Experimentally, LaRhAs (I41md) has a volume of 21.84 Å³/atom (diffraction).
Task: estimate the HSE06 result for LaRhAs [I41md, #109].
Answer: average volume per atom 21.8 Å^3/atom

Q: What does PBEsol give for spinel ZnGa2O4?
A: The average volume per atom is 10.4 Å^3/atom.

Task: estimate the PBEsol+D3(BJ) result for ordered CuIn0.5Ga0.5Se2 [I-42m, #121].
Answer: average volume per atom 22.2 Å^3/atom

Task: estimate the BLYP result for VTiSi2C4 [P3m1, #156].
Answer: average volume per atom 11.8 Å^3/atom

Q: What does PBEsol give for MgIn2SeS3 [P1, #1] (+3.6% uniaxial deformation along [100])?
A: The average volume per atom is 25.8 Å^3/atom.

Task: estimate the PBEsol result for Na2SnZrS4 [P2/m].
Answer: average volume per atom 21.4 Å^3/atom

Task: estimate the MACE-MPA-0 (machine-learned potential) result for ordered Cd0.2Zn0.8S0.2Te0.8 [I-4, #82].
Answer: average volume per atom 28.9 Å^3/atom

Q: What does PBEsol give for TiPt2 [Cmcm, #63]?
A: The average volume per atom is 15.1 Å^3/atom.

Task: estimate the GAM result for Cu2ZnGeS3Te [Cm, #8].
Answer: average volume per atom 22.2 Å^3/atom

Task: estimate the HSE06 result for YZn2Al2 [I4/mmm].
Answer: average volume per atom 18.5 Å^3/atom

Task: estimate the r2SCAN result for CaMgIn [P4/nmm, #129] (pressurized to 4 GPa).
Answer: average volume per atom 25.5 Å^3/atom

Task: estimate the BEEF-vdW result for RhIn2 [Fm-3m, #225].
Answer: average volume per atom 22.3 Å^3/atom

Q: What does r2SCAN give for TaMoRu3Co3 [P4mm, #99]?
A: The average volume per atom is 12.9 Å^3/atom.

Task: estimate the WC result for GaAl2BAs4 [Pmm2, #25].
Answer: average volume per atom 20.4 Å^3/atom

Task: estimate the r2SCAN+D3(BJ) result for ordered AlClI1.5Br0.5 [P1, #1].
Answer: average volume per atom 30.7 Å^3/atom

Q: What does PET-OMat-S (machine-learned potential) give for TiAgZnAl [Pmmm, #47]?
A: The average volume per atom is 16.2 Å^3/atom.

Task: estimate the PBEsol result for WRu4Al3 [I4/mmm, #139] (-1.5% uniaxial deformation along [100]).
Answer: average volume per atom 13.5 Å^3/atom

Q: What does r2SCAN give for In2AlP2Sb [P3m1, #156]?
A: The average volume per atom is 26.8 Å^3/atom.

Q: What does PBEsol give for Ba2SrS3 [P-3m1, #164]?
A: The average volume per atom is 30.0 Å^3/atom.

Measurements on unstrained MgSO4 (Pnma) find a volume of 11.30 Å³/atom (4 K, diffraction).
Q: What does HSE06 give for MgSO4 [I-4, #82] (+0.5% uniaxial deformation along [001])?
A: The average volume per atom is 17.6 Å^3/atom.

Task: estimate the PBEsol result for CaY2SbN [P4/mmm, #123].
Answer: average volume per atom 21.3 Å^3/atom

Task: estimate the HSE06 result for TaAuPtPd [I-4m2, #119].
Answer: average volume per atom 15.8 Å^3/atom

Task: estimate the GAM result for NiPtAl2 [P4/mmm, #123].
Answer: average volume per atom 13.5 Å^3/atom

Task: estimate the vdW-DF-C09 result for PdGeS4 [P2/m, #10] (pressurized to 2 GPa).
Answer: average volume per atom 17.9 Å^3/atom